First-principles data

Ca2Hg2FeO5 [C2/m] was studied in r2SCAN+U, where its calculated energy gap equals 1.80 eV. monoclinic LiS·H₂O [C2/m] was studied in r²SCAN, where its calculated direct gap E_g^dir equals 2.94 eV. Tm3Pt [Pnma] was studied in r²SCAN (remark: 4f moments left out; the magnetic order is undecided), where its magnetization M equals 0.10 Bohr magnetons per atom. Within r2SCAN+U, tetragonal CsF₄V [P4/mmm] is found to have a V/N of 17.0 A^3/atom. Within HSE, trigonal CaSn₃Sr₅ [P3m1] is found to have a calculated direct gap E_g^dir of 0.91 eV. tetragonal Fe₂P₄Rb [I4/mmm] was studied in r²SCAN, where its maximum on-site magnetic moment equals 1.77 μ_B, its J_s equals 0.00 T, its magnitude of the spin polarization at the Fermi level equals 0.0 % and its energy of the lowest non-ferromagnetic order relative to the ferromagnetic state equals -46 meV per magnetic atom. In the lab, WSe2 (P63/mmc) shows a density of 9.32 g/cm³. 2H-WSe2 [P63/mmc] was studied in r2SCAN+D4, where its volumetric mass density equals 9.09 g/cm^3 and its formation energy ΔE_cp relative to the most competing phases equals -617 meV/atom. Within r²SCAN, monoclinic ordered LiMg₀.₈Hg₀.₂ [C2/m] is found to have a magnetization M of 0.00 Bohr magnetons per atom. cubic BiKTl₂ [Fm3̄m] was studied in GGA-PBE, where its ΔH_f equals -0.21 eV/atom. Within r2SCAN+U, rhombohedral Cr₃Ga₂O₈ [R3̄m] is found to have a calculated energy gap of 0.00 eV. orthorhombic O₄TaV [Cmmm] was studied in GGA-PBE, where its maximum on-site magnetic moment equals 1.45 μ_B, its J_s equals 0.34 T, its magnitude of the spin polarization at the Fermi level equals 97 % and its energy of the lowest non-ferromagnetic order relative to the ferromagnetic state equals 16 meV per magnetic atom. Within r²SCAN, orthorhombic FeKP₂Zn [Cccm] is found to have a ΔH_f of -0.49 eV/atom. LiHg2Br5 [Cm] was studied in HSE, where its calculated energy gap equals 3.08 eV. trigonal O₂Sc₂Se [P3̄m1] was studied in r²SCAN, where its magnetization M equals 0.00 Bohr magnetons per atom. EuCdSn [P-62m] was studied in r2SCAN+rVV10, where its bulk modulus K equals 49 GPa. orthorhombic Au₂Ba₃O₆ [Pmmm] was studied in r²SCAN, where its high-frequency dielectric constant ε_∞ (r2SCAN) equals 4.15. As measured, TlAlO2 (R-3m) has a volume of 14.90 Å³/atom (diffraction). Within r²SCAN, TlAlO2 [Fd-3m] is found to have a V/N of 16.0 A^3/atom. tetragonal Cl₅CsSn₂ [I4/mcm] was studied in r2SCAN+rVV10, where its magnetization M equals 0.00 Bohr magnetons per atom. cubic MgO₂ was studied in r2SCANh, where its V/N equals 9.3 A^3/atom. Sr2InSbO6 [P21/c] was studied in HSE, where its magnetization M equals 0.00 Bohr magnetons per atom. Within r²SCAN, cubic As₃Gd₄Te [Pm3̄m] is found to have a volumetric mass density of 7.66 g/cm^3, an atomization energy per atom of 5.06 eV/atom and a D(E_F) of 0.24 per eV per atom. rhombohedral LaNaO₆Ru₂ [R32] was studied in r²SCAN, where its ΔH_f equals -1.93 eV/atom. orthorhombic LiMnO₂ [Pnma] was studied in r2SCAN+U+rVV10, where its calculated energy gap equals 1.99 eV. rhombohedral Li₄PrSb₃Zn [R3m] was studied in r²SCAN (remark: 4f moments left out), where its magnetization M equals 0.00 Bohr magnetons per atom. Within r²SCAN, elpasolite K2LiScF6 [Fm-3m] is found to have a calculated energy gap of 7.67 eV. Within r²SCAN, rhombohedral F₆HfMn [R3̄] is found to have a magnetization M of 0.00 Bohr magnetons per atom. Within r2SCAN+rVV10, PmSmN2 [R-3m] (remark: 4f moments left out) is found to have a magnetization M of 0.00 Bohr magnetons per atom. Experimentally, Br2Pt (phase not stated) has a density of 6.65 g/cm³ (298 K) and a cohesive energy of 2.96 eV per atom (heats of formation). Within r2SCAN+rVV10, β-Br₂Pt is found to have a volumetric mass density of 7.28 g/cm^3, a formation energy ΔE_cp relative to the most competing phases of 31 meV/atom and an atomization energy per atom of 3.29 eV/atom. Within r²SCAN, elpasolite Cs2NaBiF6 [Fm-3m] is found to have a magnetization M of 0.00 Bohr magnetons per atom. YPaO4 [P4/mmm] was studied in r²SCAN, where its magnetization M equals 0.00 Bohr magnetons per atom. ZnFe2(AsO4)2(OH)2 [P21/c] was studied in r2SCAN+U, where its degree of spin polarisation of a current flowing in the best direction equals 0.0 %, its max. AM spin splitting equals 0.00 eV, its average AM spin splitting equals 0.000 eV and its energy of the lowest non-altermagnetic order relative to the lowest altermagnetic order equals -10.2 meV per magnetic atom. Within r2SCAN+rVV10, MnBe2P2 [P-4m2] is found to have a volumetric mass density of 2.97 g/cm^3, a formation energy ΔE_cp relative to the most competing phases of 37 meV/atom and an atomization energy per atom of 4.04 eV/atom.